Calculated properties

## Cu5AuSn2 [Amm2]
revTPSS results
V/N: 14.6 Å³ per atom

## La2YLuO6 [P3m1], +1% uniaxial strain along [11-20]
DFT (PBE) results
remark: doubtful
hole effective mass (harmonic mean over directions): 3.528 mₑ

## GaSe, sheet, -0.8% biaxial strain in its plane
PBE0@PBE results
EA: 2.89 eV

## La2OSe2 [P21/c], -0.8% biaxial strain in the (001) plane
PET-MAD-S 1.6 (machine-learned potential) results
V/N: 24.4 Å³ per atom

## rutile FeF2, +2% uniaxial strain along [100]
DFT (PBE) results
V/N: 12.5 Å³ per atom
experiment: unstrained FeF2 (P42/mnm): volume = 12.17 Å³/atom (diffraction)

## HfSSe [R3m]
PET-OMat-S (machine-learned potential) results
V/N: 24.7 Å³ per atom

## Li3CoB3O7 [P-1]
DFT (r2SCAN) results
net magnetization: 0.00 μB/atom

## AuCuV2Se4 [P-6m2], at 5 GPa
DFT (PBE) results
volumetric strain: -6.496 %